## CsAlSe2 [C2/c]
r2SCAN meta-GGA results
K0: 15 GPa

## wulfenite (PbMoO4) [I41/a], temperature: 900, bands: hse06, carriers: electrons, doping: 19
phonons at Γ and the response to a field (r2SCAN) results
zero-frequency dielectric constant ε(0) given to AMSET: 28.4
effective polar-mode energy Epo: 32 meV

## Na2AgAl4Si2 [P4/nmm]
r2SCAN meta-GGA results
crystallographic density Dx: 2.94 g cm⁻³
energy relative to competing phases: 10 meV atom⁻¹
cohesive energy: 3.29 eV atom⁻¹
density of states at the Fermi level: 0.14 per eV per atom

## Cs2Li2SnO4 [P-1], temperature: 300
Boltzmann equation in PET-MAD, on a structure that the potential relaxed and DFT didn't results
direction-averaged lattice thermal conductivity at 300 K from the phonon BTE with a machine-learning interatomic potential: 0.78 W/m·K
BTE-calculated κ_latt in the direction of easiest heat flow at 300 K (ML interatomic potential): 0.90 W/m·K
phonon thermal conductivity κph in the direction where it is lowest, from the Boltzmann equation with an ML potential at 300 K: 0.63 W/m·K
anisotropy factor κ_lat(max)/κ_lat(min) at T = 300 K from the BTE with MLIP force constants: 1.42
average lattice thermal conductivity without isotope scattering at 300 K from the Boltzmann transport equation with a machine-learned interatomic potential: 0.78 W/m·K
mean relative phonon linewidth at 300 K (BTE, machine-learning potential): 5.80 %

## La6TeO12 [R-3], temperature: 900, bands: hse06, carriers: electrons, doping: 19
phonons at Γ and the response to a field (r2SCAN) results
zero-frequency dielectric constant ε(0) given to AMSET: 17.3
effective polar-mode energy Epo: 60 meV

## BeGeN2 [Pmc2_1]
HSE06 hybrid DFT results
calculated VBM–CBM gap: 4.86 eV
observed: band gap = 4.9 eV (powder, diffuse reflectance)

## LaNiN [P4_2/mmc], (100) slab, NM calculation
r2SCAN meta-GGA results
work function: 2.17 eV

## AcCrO3 [Pm-3m]
r2SCAN meta-GGA results
shear modulus μ: 120 GPa
Young's modulus: 299 GPa

## Tl3AsSe3 [P2_13], temperature: 300
r2SCAN+rVV10 results
c-axis lattice thermal conductivity at 300 K from the Boltzmann transport equation with r2SCAN: 0.31 W/m·K
observed: Tl3AsSe3 (hexagonal, R3m): thermal conductivity = 0.35 W/(m K) (single crystal, 300 K)

## PdO2 [Pnnm], gap: G0W0, wavelength: 248, thickness: 500
G0W0@r2SCAN results
calculated Eg (G0W0, target gap for shifting the spectrum): 0.88 eV

## Cs3Al3Ti4SiO16 [P-42m]
r2SCAN, static, by perturbation theory results
maximum co-polarised NLO coefficient d in the static limit: 4.39 pm/V
static Kurtz–Perry effective NLO coefficient dKP: 3.21 pm/V

## K3Ba4AgHf4Ta4O24 [P-43m], temperature: 300
Boltzmann equation in r2SCAN results
κl,avg at T = 300 K (r²SCAN): 5.38 W/m·K
κ_lat along the lowest-conductivity axis (T = 300 K, BTE, r²SCAN): 5.38 W/m·K
ratio of maximum to minimum directional lattice thermal conductivity at 300 K from the Boltzmann transport equation with the r2SCAN functional: 1.00
mean relative phonon linewidth at 300 K (r2SCAN): 1.7 %

## Cu4InB6Se6 [R-3], (21-31) slab
r2SCAN meta-GGA results
remark: perhaps lowered by a distortion
surface energy per unit area: 0.46 J m-2

## GeAs2Te2Se2 [R-3m]
HSE06 hybrid DFT results
calculated minimum vertical gap between the valence and conduction bands: 0.77 eV

## MnPtGe [Pnma], wavelength: 633, thickness: 10
r2SCAN meta-GGA results
CIE b*: 1
chroma: 1
flat-surface absorptance averaged over the solar spectrum: 43 %
light transmittance τv of a layer of thickness 10 nm under daylight illumination: 20 %

## Li2Ti2O3 [R-3m]
TASK results
TASK-calculated energy separation between the lowest direct gap and the fundamental gap: 0.00 eV

## Y3Zr9Pt9Au3Sb16 [P1]
r2SCAN meta-GGA results
magnetization M: 0.00 μ_B/atom

## Na2Li2Ca8BiSb3O4 [Pmmm]
G0W0 with spin-orbit coupling results
calculated VBM–CBM gap: 1.45 eV

## WSeS [P31m]
r2SCAN+rVV10 results
crystallographic density Dx: 8.06 g cm⁻³
energy relative to competing phases: 171 meV atom⁻¹
cohesive energy: 5.32 eV atom⁻¹

## InSiSe3 [R-3]
a fit to the RPA's screening (on r2SCAN's bands) results
inverse screening length μ: 1.21 Å⁻¹

## Sn2As5 [C2/m]
r2SCAN meta-GGA results
E_f: 0.00 eV atom⁻¹

## TiNb2B [Cmcm]
r2SCAN meta-GGA results
V/N: 14.3 Å3/atom

## Ni6Pd [R-3]
phonons alone in PBEsol, with the spins held in order, at 300 K results
phonon-limited electrical resistivity at 300 K: 2.47 uOhm cm
phonon-limited electron MFP at 300 K: 60.6 nm

## VTeCl3OF4 [Cm]
at 0 K, r2SCAN+rVV10 results
largest clamped electro-optic coefficient: 19.88 pm/V
maximum n³r (clamped): 109.7 pm/V
n³r^S/ε in the optimum orientation (ε ∥ applied field): 10.72 pm/V

## Cu7O8 [Immm], double counting: following, bands: r2scan, kelvin: 600
r2SCAN+DMFT at 600 K results
relative resistivity variation (assumed scattering rate 1/τ → 0.1/τ): 21 %
κel (DMFT, PM phase, T = 600 K): 3.1 W/m·K

## CaScB3O7 [P2_1]
r2SCAN meta-GGA results
ε∞: 3.47
frequency of the softest optical mode at the Brillouin-zone center: 153 1/cm
max. Gamma-point phonon frequency (incl. LO/TO splitting): 1333 1/cm

## Cu2SiTe2Se [Cmc2_1]
HSE06 hybrid DFT results
calculated VBM–CBM gap: 1.01 eV

## LiLaCu2O4 [I4/mmm]
HSE06 hybrid DFT results
remark: or more, without spin-orbit coupling
HSE06 hole effective mass along the heaviest direction: 50 m₀

## BaCo2Ge2 [I4/mmm]
r2SCAN meta-GGA results
E_f: -0.33 eV atom⁻¹

## Mg4Hg2CdGa [I4/mcm], (101) slab
r2SCAN meta-GGA results
surface energy per unit area: 0.61 J m-2

## GaGeP [P3m1], temperature: 300
r2SCAN meta-GGA results
c-axis lattice thermal conductivity at 300 K from the Boltzmann transport equation with r2SCAN: 37.55 W/m·K
r2SCAN gain in phonon thermal conductivity at 300 K with all elements monoisotopic: 10.8 %

## Li3Mn4As4 [P-42m]
r2SCAN meta-GGA results
K0: 40 GPa